formula & symmetry & system & functional & cell volume per atom [Å³/atom] & measured \\
\hline
tetragonal Ir$_2$CuZn & P4mm & +0.75% uniaxial strain along [100] & DFT-LDA & 13.0 & - \\
rhombohedral alite (Ca$_3$SiO$_5$) & - & +0.5% uniaxial strain along [0001] & DFT (r2SCAN) & 13.7 & unstrained Ca3SiO5 (R3m): volume = 13.10 Å³/atom (diffraction) \\
orthorhombic MnCo & Pmma & at 2 GPa & hybrid DFT (HSE06) & 9.8 & - \\
trigonal BaOsRuO$_6$ & P312 & - & MACE-MPA-0 (machine-learned potential) & 15.7 & - \\
tetragonal Hf$_3$Ru$_2$Pd & P4/mmm & - & MACE-MPA-0 (machine-learned potential) & 17.5 & - \\
orthorhombic ordered In$_{0.25}$Ga$_{0.75}$N & Pmm2 & - & DFT-LDA & 12.1 & - \\
tetragonal W$_4$CuGa & I422 & - & MACE-MPA-0 (machine-learned potential) & 14.8 & - \\
tetragonal Ti$_2$Sn & I4/mmm & - & N12 & 17.8 & Ti2Sn (P63/mmc): volume = 17.81 Å³/atom (diffraction) \\
monoclinic In$_5$GaP$_2$Bi$_4$ & C2 & - & PET-OMat-S (machine-learned potential) & 33.9 & - \\
monoclinic CsRbK$_2$Au$_2$Sb$_2$ & Pm & - & PET-MAD-S 1.6 (machine-learned potential) & 37.2 & - \\
PtS & P42/mmc & +2% uniaxial strain along [100] & rVV10 & 19.7 & unstrained PtS (P42/mmc): volume = 18.36 Å³/atom (diffraction) \\
rhombohedral RhPtO$_2$ & R$\bar{3}$m & - & MACE-MPA-0 (machine-learned potential) & 12.4 & - \\
orthorhombic CaAuLi & Imm2 & at 4.5 GPa & DFT (PBEsol) & 19.5 & - \\
monoclinic InGa$_3$N$_3$As & Cm & - & GFN1-xTB (tight binding) & 15.8 & - \\
tetragonal Zr$_4$Ti$_4$SiGe$_3$ & I4mm & - & DFT (PBEsol) & 17.5 & - \\
tetragonal Cd$_3$Zr & P4/mmm & - & DFT (r2SCAN) & 21.1 & volume = 20.99 Å³/atom (diffraction) \\